First-principles data

PET-MAD-S 1.6 (machine-learned potential) run on NaYSeTe [I212121], +1.6% biaxial strain in the (001) plane finished: volume = 34 Å³ per atom
r2SCAN run on orthorhombic strontium magnesium palladium germanide (SrMgPdGe₂) [#22] finished: volume = 21 Å³ per atom
rVV10 run on galena (PbS) finished: volume = 27 Å³ per atom [measured: volume 26.06 Å³/atom (250 K, diffraction)]
r2SCAN run on Ba2CdTe2F2 [P-4m2] finished: volume = 29 Å³ per atom
r2SCAN+D3(BJ) run on monoclinic B₂BaCaO₆Sr [#8] finished: volume = 13 Å³ per atom
r2SCAN+SOC run on HfWN2 [P-6m2] finished: volume = 13 Å³ per atom
HISS run on tetragonal Sr-Mg-Zn-Ga compound SrMgZnGa₂ [#119], +0.75% biaxial strain parallel to (110) finished: volume = 23 Å³ per atom
PBEsol+D3(BJ) run on trigonal CaH₂S₂ [#164] finished: volume = 17 Å³ per atom
PBEsol run on tetragonal Ba-Cu-Ga-Sn compound BaCuGaSn₂ [#107] finished: volume = 24 Å³ per atom
SevenNet-0 (machine-learned potential) run on AlGaTe3 [Cc] finished: volume = 33 Å³ per atom
r2SCAN run on rhombohedral gallium oxide (Ga₂O₃) [#160] finished: volume = 10 Å³ per atom [measured: Ga2O3 (C2/m): volume 10.44 Å³/atom (273 K, diffraction)]
vdW-DF3-opt2 run on ZrAl2 [P6/mmm] finished: volume = 18 Å³ per atom